Simulation summary

TiNi₆Ge₆ (P6/mmm, hexagonal) was studied in GGA-PBEsol, where its formation energy from the elements equals -0.4 eV/atom.
A potassium dopant on a lanthanum site (6-fold site) in La₃RuTe₂ (I4/mmm, tetragonal) (1-in-15 replacement) was studied in r²SCAN, where its doped-site bond distance d_avg, averaged over the 6 nearest neighbours equals 3.730 Å and its ΔV_atom/V_atom equals 0.826 %.
Within GGA-PBEsol, the (311) surface plane of cuprite (cuprous oxide) (7.6 Å thick layer) is found to have a surface energy of 1.2 J/m^2.
HfZrCr4 (F-43m) was studied in GGA-PBEsol, where its density of states within about 0.4 eV of the Fermi energy equals 0.790 states/eV per atom.
Within r²SCAN0, CdAl₄As₂P₂S (Pm, monoclinic) is found to have a photon energy at which the absorption coefficient reaches 10 μm⁻¹ of 4.564 eV, a spectral reflectance at 589 nm of 20.05 %, a refractive index at a wavelength of 589 nm of 2.621, an extinction coefficient k at 589 nm of 0.000, a refractive index at a wavelength of 193 nm of 3.143 and an extinction coefficient k at 193 nm of 2.963.
Within r²SCAN, an InGaAl₃As₅(010) slab (Cm, monoclinic) (6.1 Å thick layer) is found to have a calculated energy gap of 0.7 eV.
Within HISS, a Sc₂ZrCoCu₂Al₃(010) slab (Amm2, orthorhombic) (11.3 Å thick layer) (remark: doubtful: it includes the strain energy of another functional's geometry) is found to have a surface energy of 1.5 J/m^2.
Al6N3P2As (Pm) was studied in r²SCAN, where its length of lattice vector a equals 6.086 Å, its length of lattice vector b equals 3.482 Å and its lattice parameter c equals 8.472 Å.
KFeS₃ (R3̄m, rhombohedral) was studied in GGA-PBEsol, where its stiffness matrix element C44 equals 8.40 GPa, its largest normal-mode wavenumber at the simulation cell's Brillouin-zone center equals 432.2 cm^-1, its VRH Poisson's ratio equals 0.316, its polycrystalline P-wave velocity equals 4.159 km/s, its transverse acoustic velocity v_T in polycrystalline form equals 2.156 km/s and its θ_D from the mean sound velocity equals 261.3 K.
Within HISS, a sulfur dopant on an oxygen site (5-fold site) in palmierite-type strontium orthovanadate (1-in-32 replacement) is found to have a calculated largest gap near E_F of 5.114 eV and a calculated E_LUMO − E_HOMO of 5.114 eV. Experiment gives undoped Sr3V2O8 (R-3m) a band gap of 3.75 eV (powder, UV-vis diffuse reflectance).
an ordered In₀.₇₅Al₀.₂₅Sb(112̄0) slab (P3m1, trigonal) (11.3 Å thick layer) was studied in r²SCAN, where its electron affinity χ equals 3.8 eV.
A (110) slab of K₂NiO₂ (~11 Å thick, outermost Ni replaced by Co) was studied in GGA-PBEsol, where its electron affinity χ equals 3.5 eV.
Within r²SCAN+rVV10, an iodine dopant on a selenium site (next to 3 Sb) in Ge₂Sb₄Se₃Te₅ (Cm, monoclinic) (1-in-9 replacement) is found to have a substitutional energy of 0.3 eV.
Ag substituting for Fe in Co2FeAl (Fm-3m) (1 in 8) was studied in r²SCAN, where its substitutional energy equals 2.6 eV.
Within GGA-PBEsol, a boron dopant on a nitrogen site in Hf₄MoC₃N₂ (R3̄m, rhombohedral) (1-in-6 replacement) is found to have a density of states within about 0.4 eV of the Fermi energy of 0.258 states/eV per atom.
Zr₂TiN₂ (C2/m, monoclinic) was studied in PET-OMAD-S (machine-learned potential) (remark: without LO-TO splitting), where its highest-frequency Γ mode without LO–TO splitting equals 592 cm^-1.